Simulation summary

1. Ca2MoO8W (space group I-4, no. 82): PET-MAD-S 1.6 (machine-learned potential) lowest zone-center optical phonon frequency (negative if imaginary) 97.07 cm^-1
2. orthorhombic GeS (space group Pnma): HSE06@PBE calculated energy gap 1.7 eV; vs experimental value: band gap 1.77 eV (B16)
3. HfSi8TiZr2 (space group Cm, no. 8): DFT-PBE DOS near E_F (about ±0.4 eV) 0.264 states/eV per atom
4. MoN (space group P63/mmc, no. 194), ε_[0001] = +0.8%, uniaxial: SevenNet-0 (machine-learned potential) V/N 10 Å³ per atom; vs experimental value: unstrained MoN (P63mc): volume 10.01 Å³/atom (diffraction)
5. BrF3 (space group Cmc21, no. 36), ε_[001] = +1%, uniaxial: r2SCAN+D3(BJ) (remark: doubtful) V/N 15 Å³ per atom; vs experimental value: unstrained BrF3 (Cmc21): volume 16.07 Å³/atom (diffraction)
6. Fe3NiPt (space group P4mm, no. 99), ε_[001] = +1.6%, uniaxial: DFT-PBEsol lattice constant a 2.639 Å, lattice parameter c 17.31 Å, density ρ 11.60 g/cc, average nearest-neighbor distance ⟨d_NN⟩ 2.503 Å, minimum first-shell distance around Pt 2.639 Å, largest Pt–ligand distance in the first coordination shell 2.671 Å
7. MgO3Si (space group R32, no. 155), ε_[1-100] = +1.2%, uniaxial: MACE-MPA-0+D3(BJ) (machine-learned potential) strain energy 1.121 meV atom⁻¹, uniaxial stress (tension positive) 3.394 GPa
8. GaInO3 (space group R32, no. 155): MACE-MPA-0+D3(BJ) (machine-learned potential) formation energy from the elements -1.9 eV per atom